DFT results

Formula  Symmetry  System  lab value  Theory  Result
MgCd2Zn3O6  P31m  -  -  MACE-MPA-0 (machine-learned potential)  volume 13.8 Å³/atom
graphite (C)  P63/mmc  atomically thin sheet, 3 layers thick  C (P63/mmc): work function 4.8 eV (film, 7 layers, Kelvin probe force microscopy in ultra-high vacuum)  MS2  work function 4.07 eV
ordered AlAs0.25Sb0.75  P-43m  -  -  PBE+D3(BJ)  mean electron mass 0.17 m_e
tetragonal AgInS2(110) surface  -  6.3 Å thin film  -  DFT (r2SCAN)  electron affinity 4.18 eV
SnGe3Si2N8  R3m  neutral Va(N) (next to 3 Ge and 1 Sn), 28-site supercell, all Δμ = 0 relative to the elemental phases  -  DFT (PBEsol)  defect formation energy 1.71 eV
GaS  P63mc  sheet, 1 layer  -  PBE+D3(BJ)  electron affinity 3.73 eV
Ag2Bi2SeS3  R-3m  -  -  r2SCAN+D4  volume 22.6 Å³/atom
CuSe  P4/nmm  atomically thin sheet, 3 layers thick  -  PBE+D3(BJ)  mean distance to the nearest neighbour 2.426 Å; height between the outermost atoms 13.73 Å; mean spacing of the layers 5.284 Å